Simulation summary

- HAlO2 (Cmc21): PBE+D3(BJ) minimum optical phonon frequency ω_min at the Γ point (imaginary modes negative) 226.4 cm⁻¹, one-third of the trace of the high-frequency dielectric tensor 2.905, directionally averaged long-wavelength refractive index 1.704; vs experiment: refractive index = 1.661 (at 589 nm, greatest principal value, optical mineralogy)
- cubic diamond (C), +2% biaxial strain in the (001) plane: AIREBO (force field) minimum optical phonon frequency ω_min at the Γ point (imaginary modes negative) 1514 cm⁻¹
- Zn2HfSnO6 (R3), at 8 GPa: DFT (PBEsol) minimum optical phonon frequency ω_min at the Γ point (imaginary modes negative) 104.5 cm⁻¹, one-third of the trace of the high-frequency dielectric tensor 4.600, directionally averaged long-wavelength refractive index 2.145, refractive index difference n_e − n_o -0.045
- ordered Mg0.25Cd0.75SnO2 (#156): CHGNet 0.3.0 (machine-learned potential) minimum optical phonon frequency ω_min at the Γ point (imaginary modes negative) -135.4 cm⁻¹